DFT results

In experiments on ReSSe (alloy, P-1), the optical gap is 1.39 eV (exciton peak in optical absorption). Calculations on ReSSe in P-3m1 with LDA yield a calculated E<sub>g</sub> of 0.00 eV. Calculations on Pt3Pd in Cmmm (-0.5% uniaxial strain along [100]) with EAM (force field) yield an energy relative to the unstrained structure of 0.235 meV/atom and a uniaxial stress σ (positive in tension) of -0.976 GPa. With PET-OMat-S+D3(BJ) (machine-learned potential), we obtain for ordered Hf<sub>0.75</sub>Zr<sub>0.25</sub>O<sub>2</sub> in Pmm2 (+3% (010) biaxial strain) an atomic volume of 11.5 Å3/atom. Measurements on SnSSe (alloy, P-3m1) find a band gap of 1.59 eV (nanostructure, diffuse reflectance). With HSE06, we obtain for Janus SnSSe in P3m1 a calculated E<sub>g</sub> of 1.48 eV. Calculations on CdHgCa2S4 in P3m1 with PBE yield a C<sub>13</sub> of 32.71 GPa, a C<sub>33</sub> of 64.49 GPa, a C<sub>44</sub> of 5.72 GPa, a Voigt-Reuss-Hill Poisson ratio ν<sub>VRH</sub> of 0.403, a longitudinal acoustic velocity (polycrystalline average) of 3.839 km/s and a v<sub>t</sub> (polycrystal) of 1.547 km/s. Calculations on AuAgSb in P4/nmm (on the lattice of AuCuSb) with LDA yield a density of states within about 0.2 eV of the Fermi energy of 0.290 states/eV per atom. Calculations on ordered Sn<sub>0.75</sub>Si<sub>0.25</sub>O<sub>2</sub> in Cmmm with MACE-MPA-0 (machine-learned potential) yield a formation energy of -2.00 eV per atom. Calculations on In2YAlN4 in P1 with PET-OMat-S+D3(BJ) (machine-learned potential) yield a v<sub>t</sub> (polycrystal) of 3.002 km/s and a Debye characteristic temperature from elastic data of 409.1 K. Calculations on TaRuO<sub>4</sub> in P2<sub>1</sub>/c (uniaxially strained by +3.6% along [001]) with PBEsol yield an a of 4.876 Å, a unit-cell parameter b of 4.859 Å, a lattice parameter c of 5.143 Å, a ρ<sub>calc</sub> of 9.433 g/cm3, an average nearest-neighbour interatomic distance of 2.013 Å and a minimum first-shell distance around Ta of 2.016 Å. With PET-MAD-S 1.6 (machine-learned potential), we obtain for CsCl-type ruthenium aluminide (remark: without LO-TO splitting) an ω<sub>max</sub>(Γ) of 320 cm-1. With r²SCAN, we obtain for ordered Mg<sub>0.375</sub>Zn<sub>0.625</sub>Te in Pm a formation energy of -0.73 eV per atom. With MACE-MPA-0 (machine-learned potential), we obtain for SrTi<sub>3</sub>O<sub>6</sub> in R32 (remark: without LO-TO splitting) an ω<sub>max</sub>(Γ) of 644 cm-1. With PBEsol, we obtain for Ti<sub>2</sub>SnGeO<sub>8</sub> in Cmm2 a ⟨ε<sub>∞</sub>⟩ of 6.094 and an isotropically averaged refractive index n(λ → ∞) of 2.469. Experimentally, unstrained SiO2 (β-quartz, P6222) has a = 4.999, c = 5.459 Å and a density of 2533 kg/m³ (high-temperature phase). Calculations on high quartz (silica) (+0.8% (10-10) biaxial strain) with PBE yield a lattice parameter c of 5.633 Å, a ρ<sub>calc</sub> of 2.353 g/cm3, an average nearest-neighbour interatomic distance of 1.626 Å, a minimum first-shell distance around Si of 1.625 Å, a longest Si–X distance (X = first-shell neighbor) of 1.628 Å and a perpendicular strain ε<sub>⊥</sub> along the (10-10) normal of -0.816 %. Calculations on Ir2Si in P63/mmc (at 20 GPa) with AM05 yield an atomic volume of 12.7 Å3/atom. As measured, TaC (Fm-3m) has a shear modulus of 220 GPa (B1, 300 K), a Young's modulus of 560 GPa, a C11 of 550 GPa (B1, single crystal, neutron data), a C12 of 150 GPa (B1, single crystal, neutron data) and a C44 of 190 GPa (B1, single crystal, neutron data). Calculations on B1 tantalum carbide with SevenNet-0 (machine-learned potential) yield a Hill-averaged shear modulus G<sub>H</sub> of 128.3 GPa, a Hill Young's modulus E<sub>H</sub> of 339.3 GPa, a C<sub>11</sub> of 619.2 GPa, a C<sub>12</sub> of 168.6 GPa and a C<sub>44</sub> of 86.35 GPa. Calculations on SrC2N2Se2 in C2/c with PBE+D3(BJ) (remark: doubtful) yield a CBM effective mass of 1.71 m_e. Calculations on WVN<sub>2</sub> in Pmm2 (using the NbVN<sub>2</sub> cell parameters) with LAK yield a calculated E<sub>g</sub> of 0.00 eV. With PBEsol, we obtain for Fe<sub>6</sub>CoNi in Amm2 (+1% (001) biaxial strain) a total magnetic moment per atom of 2.16 μB per atom. Calculations on Ag3In3SnSb in Pmm2 (-2.4% uniaxial strain along [010]) with PBEsol yield a longest Ag–X distance (X = first-shell neighbor) of 3.174 Å and an average Poisson strain of 0.971 %. Calculations on Sc<sub>4</sub>Te in P-42<sub>1</sub>c with PET-OMat-S (machine-learned potential) yield a K<sub>0</sub> of 56 GPa. With PET-MAD-S 1.6 (machine-learned potential), we obtain for CuGaSeTe in I2<sub>1</sub>2<sub>1</sub>2<sub>1</sub> (+2% (001) biaxial strain) (remark: without LO-TO splitting) an ω<sub>max</sub>(Γ) of 216 cm-1. Calculations on an ultrathin sheet of TiSiTe (using the ZrSiTe cell parameters) with HSE06 yield a calculated E<sub>g</sub> of 0.00 eV. Calculations on ordered NaCl<sub>0.5</sub>Br<sub>0.5</sub> in P4/mmm with PBEsol yield a calculated E<sub>g</sub> of 2.93 eV.